| compound | space group | case | functional | remark | result | experiment |
|---|---|---|---|---|---|---|
| Ga2TeSe | No. 186 | - | PET-OMAD-S+D3(BJ) (machine-learned potential) | - | lowest optical phonon at the zone centre (negative if imaginary) 22.89 cm⁻¹ | - |
| Ag2Cu2PI | No. 99 | - | LDA | - | energy of formation 0.01 eV per atom | - |
| Ni2Cu3Al | No. 6 | - | WC | - | density of states within about 0.4 eV of the Fermi level 0.760 states/eV per atom; spin polarisation near the Fermi level -22.52 %; largest spin moment on one atom 0.343 μB | - |
| CaIrO3 | Cmcm | +1.6% biaxial strain in the (001) plane | r²SCAN | - | net moment 0.20 μB per atom | unstrained CaIrO3 (Cmcm): saturation moment per atom 0.008 μB (polycrystal, 5 K, SQUID magnetometry) |
| Ni2GeSi | No. 8 | - | PET-OMat-S (machine-learned potential) | - | energy of formation -0.37 eV per atom | - |
| PdAu3Sn2 | C2/m | +1.5% biaxial strain in the (001) plane | PET-MAD-S 1.6 (machine-learned potential) | - | energy relative to the unstrained cell 1.748 meV/atom; mean in-plane stress, positive in tension 0.893 GPa | - |
| RuNiAgAl2 | No. 107 | - | GGA-PBEsol | - | density of states within about 0.2 eV of the Fermi level 0.509 states/eV per atom | - |
| NaFeSn3O8 | Cm | - | PBE+U | - | net moment 0.00 μB per atom | - |
| Mg2SnTiO6 | P4/mmm | - | GGA-PBEsol | - | volume 11.9 Å³ per atom | - |
| Mg3ZnO4 | No. 123 | - | GGA-PBEsol | doubtful: it includes the strain energy of another functional's geometry | energy relative to the R-3m structure -2.76 meV/atom | - |
| diantimony triselenide (Sb2Se3) | - | sheet, -1% in-plane biaxial strain | HSE06 | - | ionization potential 5.53 eV | - |
| In2TeSe | No. 160 | - | r²SCAN+D3(BJ) | - | elastic constant C13 10.65 GPa; elastic constant C33 28.56 GPa; elastic constant C44 9.17 GPa; Poisson's ratio (Hill average) 0.255 | - |
| CuPt-ordered Ga2PAs | - | -2% axial strain in the [11-20] direction | GGA-PBE | - | lattice constant c 19.55 Å; density 4.632 g/cm³; mean distance to the nearest neighbour 2.402 Å; shortest distance from As to its first shell of neighbours 2.439 Å; longest distance from As to its first shell of neighbours 2.483 Å; mean transverse strain 0.426 % | - |
| YLuTa2O8 | No. 3 | under biaxial strain of -1.2% in the (010) plane | r²SCAN | - | volume 12.0 Å³ per atom | - |
| In2AlGaO6 | No. 8 | under biaxial strain of -1.5% in the (100) plane | GGA-PBEsol | - | calculated band gap 2.13 eV | - |
| RbPb2PBr2 | No. 187 | under biaxial strain of +2% in the (0001) plane | RPBE | - | calculated band gap 0.26 eV | - |